Task: estimate the r²SCAN result for TiSiC2 (space group P3m1) (at a pressure of 12 GPa).
Answer: volume 11.0 Å³/atom

Task: estimate the GAM result for BaO2 (space group Cmcm) (uniaxial [010] strain of -2.4%).
Answer: volume 21.5 Å³/atom
Experimentally, unstrained BaO2 (I4/mmm) has a volume of 16.52 Å³/atom (diffraction).

Task: estimate the r²SCAN result for Cs4IF3 (space group Pm-3m).
Answer: volume 39.6 Å³/atom

Q: What does GGA-PBEsol give for Gd3YIr6Ga2 (space group R3m)?
A: The volume is 17.6 Å³/atom.

Q: What does GGA-PBEsol give for LaMo5 (space group P4/mmm)?
A: The volume is 17.6 Å³/atom.

Q: What does r²SCAN give for Sr2WO5 (space group C2/c)?
A: The volume is 14.6 Å³/atom.

Q: What does PET-MAD-S 1.6 (machine-learned potential) give for NaGaAs (space group C2/m) (at a pressure of 3 GPa)?
A: The volume is 21.5 Å³/atom.

Task: estimate the r²SCAN result for wurtzite CdS (space group P6_3mc) ((11-20) biaxial strain, ε = +1.5%).
Answer: volume 25.8 Å³/atom
Experimentally, unstrained CdS (P63mc) has a volume of 25.12 Å³/atom (diffraction).

Task: estimate the LAK result for CsScO2 (space group P4/nmm).
Answer: volume 19.9 Å³/atom

Task: estimate the LDA result for TaW (space group Cmme).
Answer: volume 16.1 Å³/atom

Q: What does r²SCAN give for SbB3As4 (space group P-4m2)?
A: The volume is 17.3 Å³/atom.

Task: estimate the SG4 result for PtAu (space group P4/nmm).
Answer: volume 15.9 Å³/atom

Task: estimate the GFN1-xTB (tight binding) result for Mo3SnS6Se2 (space group P3m1) (remark: doubtful: it relaxed to a cell whose proportions differ from the given one's by over 8%).
Answer: volume 18.0 Å³/atom

Q: What does r²SCAN give for Ca4Zn (space group I4/m)?
A: The volume is 35.3 Å³/atom.

Task: estimate the r²SCAN result for Ti4ZrN4 (space group I4/m) ((001) biaxial strain, ε = -3%).
Answer: volume 10.7 Å³/atom

Q: What does GGA-PBEsol give for CoPd3Si8 (space group Pm-3m)?
A: The volume is 14.8 Å³/atom.